K3Ir2O6 (R-3): calculated and measured properties

Lattice constant c. Experiment gives 10.542 Å (290 K, diffraction). Calculations give 10.59 Å with DFT (r2SCAN).

Lattice constant a. Measurements give 10.791 Å (100 K, diffraction) and 10.82 Å (290 K, diffraction). Calculations give 10.81 Å with DFT (r2SCAN).

Volume. Measurements give 16.05 Å³/atom (100 K, diffraction) and 16.19 Å³/atom (290 K, diffraction). Calculations give 16.26 Å³/atom with DFT (r2SCAN).